Simulation summary

According to GGA-PBEsol, Pb4S3Se (Imma, #74) has a V/N of 26.3 Å^3/atom.
At the PET-OMat-S (machine-learned potential) level, In2PAs (P-4m2, #115) (+1.5% uniaxial strain along [001]) shows a V/N of 28.2 Å^3/atom.
According to revPBE+D3(BJ), zinc thioaluminate (Fd-3m, #227) has a V/N of 17.7 Å^3/atom. Measurements on it find a volume of 17.88 Å³/atom (diffraction).
According to LDA, aluminum nitride (Fm-3m, #225) has a V/N of 8.0 Å^3/atom. In the lab, AlN (P63mc) shows a volume of 10.43 Å³/atom (diffraction).
At the SevenNet-l3i5 (machine-learned potential) level, Cu2Ag2PF (P4mm, #99) (at 15 GPa) shows a V/N of 12.9 Å^3/atom.
At the GFN1-xTB (tight binding) level, wurtzite CuCl (P63mc) (+0.5% biaxial strain in the (0001) plane) shows a V/N of 21.0 Å^3/atom. Experimentally, unstrained CuCl (P63mc) has a volume of 21.25 Å³/atom (diffraction).
At the GFN1-xTB (tight binding) level, cubic titanium carbide shows a V/N of 9.8 Å^3/atom. Measurements on TiC (Fm-3m) find a volume of 10.13 Å³/atom (diffraction).
According to r²SCAN, CaCd2Sb2 (P-3m1) has a V/N of 29.1 Å^3/atom. As measured, it has a volume of 28.44 Å³/atom (diffraction).
At the GGA-PBE level, Co6TiGe3Si3 (P3m1, #156) (-1% biaxial strain in the (0001) plane) shows a V/N of 12.2 Å^3/atom.
At the PW91 level, CdMgSTe (P3m1, #156) shows a V/N of 29.8 Å^3/atom.
According to LDA, PbK4Te3 (I4/mcm, #140) has a V/N of 33.3 Å^3/atom.
According to PET-MAD-S 1.6 (machine-learned potential), InGaAsSb (R3m) (+1.5% uniaxial strain along [11-20]) has a V/N of 28.8 Å^3/atom.